First-principles data

Li3SbS4 in R3c by r2SCAN meta-GGA → magnetic moment per atom 0.00 Bohr magnetons per atom
magnesium cobalt nickel carbide Mg2Co5NiC2 in P4/mmm by r2SCAN meta-GGA → largest atom-resolved magnetic moment 1.26 Bohr magnetons, magnetization 0.00 T, unsigned degree of spin polarisation at E_F 0.0 %, ferromagnetic stabilization energy relative to the lowest competing magnetic order -17 meV per magnetic atom
zinc-blende AgI by r2SCAN meta-GGA → volume 35.5 Å³/atom [experiment: volume = 34.31 Å³/atom (diffraction)]
AsI3 in R-3 by HSE06+D3 → calculated lowest direct bandgap 2.85 eV, volumetric mass density 5.30 g/cc, decomposition energy (negative if stable) -75 meV atom⁻¹ [experiment: density = 4.73 g/cm³ (hexagonal, 298 K)]
intermetallic CeTi4Ru5 in P4/m by r2SCAN meta-GGA → volumetric mass density 8.96 g/cc, decomposition energy (negative if stable) 148 meV atom⁻¹, atomisation energy per atom 6.04 eV per atom, total DOS at the Fermi energy 0.52 per eV per atom
nickel vanadium sulfide Ni3V2S6 in C2/m by r2SCAN meta-GGA → volume 15.1 Å³/atom
nickel manganese fluoride NiMn2F6 in P-31m by r2SCAN+U → volumetric mass density 4.32 g/cc, decomposition energy (negative if stable) 50 meV atom⁻¹
TaCo3 in P63/mmc by r2SCAN meta-GGA → unsigned degree of spin polarisation at E_F 90 %
intermetallic Ho3Ni3Ga in Cmcm by r2SCAN meta-GGA (remark: 4f levels left out) → calculated energy gap 0.00 eV
Ca4Gd3At17 in Cm by r2SCAN meta-GGA (remark: the magnetic order is undecided) → largest atom-resolved magnetic moment 7.03 Bohr magnetons, magnetization 0.20 T, ferromagnetic stabilization energy relative to the lowest competing magnetic order 0.0 meV per magnetic atom
copper palladium oxide Cu2PdO2 in Cmmm by HSE06 hybrid DFT → volume 17.3 Å³/atom
intermetallic ScCoAl5 in I4/mmm by r2SCAN meta-GGA → bulk modulus 105 GPa
lutetium tungsten oxide LuWO4 in P-1 by r2SCAN meta-GGA → enthalpy of formation -2.90 eV per atom
lithium iron fluoride Li3FeF6 in R-3 by r2SCAN meta-GGA → enthalpy of formation -2.94 eV per atom
olivine-type LuLiSiO4 by an optimally tuned hybrid (PBE-based, with a spin-orbit correction) → calculated E_g^dir − E_g (optimally tuned hybrid) 0.00 eV
vanadium iron cobalt arsenide VFeCo2As2 in Pmn2_1 by r2SCAN meta-GGA → enthalpy of formation -0.23 eV per atom